| crystal | symmetry | case | functional | remark | result | experiment |
|---|---|---|---|---|---|---|
| trigonal SnGe4Si7 | P3m1 | (0001) in-plane biaxial strain of +3%, no out-of-plane cell relaxation | PBEsol | - | strain energy E_s 21.77 meV atom⁻¹; direction-averaged in-plane stress σ_ip (positive for tension) 4.937 GPa | - |
| wurtzite zinc monoselenide | P6_3mc | -2.25% axial strain in the [1-100] direction | HSE06 | - | theoretical bandgap 2.31 eV | unstrained ZnSe (wurtzite, P63mc): band gap = 2.8 eV (0 K, direct) |
| trigonal Cs2LiRhF6 | P-3m1 | -1% axial strain in the [11-20] direction | PBEsol | - | mean transverse strain ε_trans 0.263 % | - |
| cubic Kr (krypton) | Im-3m | - | HSE06+BSE | - | binding energy of the first direct exciton 2.095 eV; E_X (lowest bright state) 6.542 eV; 589 nm refractive index with excitonic contributions included 1.469 | Kr (solid, Fm-3m): exciton binding energy = 1.5 eV (single crystal, n=1 Frenkel exciton), refractive index = 1.346 (at 546.1 nm, solid at the triple point) |
| ZrTaS2Te2 | P3m1 | -1.2% uniaxial strain along [1-100] | SOGGA | - | DOS near E_F (about ±0.2 eV) 0.584 states/eV per atom | - |
| tetragonal VCu2Ge | I4/mmm | +1% axial strain in the [110] direction | PBEsol | - | V/N 12.8 A^3/atom | - |
| tetragonal Sr3HfGeO7 | I4mm | - | HSE06 | - | theoretical lowest direct bandgap 4.838 eV | - |
| TiAl3-type Pd3In | I4/mmm | - | r2SCAN | - | DOS near E_F (about ±0.2 eV) 0.383 states/eV per atom; Fermi-surface average of v_F 6.837 10⁵ m/s | - |
| wolframite-type MgWO4 | P2/c | +0.5% biaxial strain in the (001) plane | PBEsol | - | V/N 11.0 A^3/atom | unstrained MgWO4 (P2/c): volume = 11.00 Å³/atom (diffraction) |
| cubic VCo | Pm-3m | +3% axial strain in the [111] direction | WC | - | DOS near E_F (about ±0.2 eV) 1.061 states/eV per atom; Fermi-surface average of v_F 2.594 10⁵ m/s; spin polarization ratio near the Fermi energy 68.41 %; highest spin magnetic moment among all atomic sites 1.193 μ_B | - |
| rhombohedral Ru3AlCo3 | R3m | -3.6% axial strain in the [0001] direction | PBEsol | not the ground state | DOS near E_F (about ±0.2 eV) 1.253 states/eV per atom; spin polarization ratio near the Fermi energy -16.56 %; highest spin magnetic moment among all atomic sites 1.523 μ_B; strain energy E_s 22.65 meV atom⁻¹; uniaxial stress (+ tensile, − compressive) -16.31 GPa | - |
| monoclinic ReMoVSe5Te | Cm | - | r2SCAN+D3(BJ) | - | V/N 21.1 A^3/atom | - |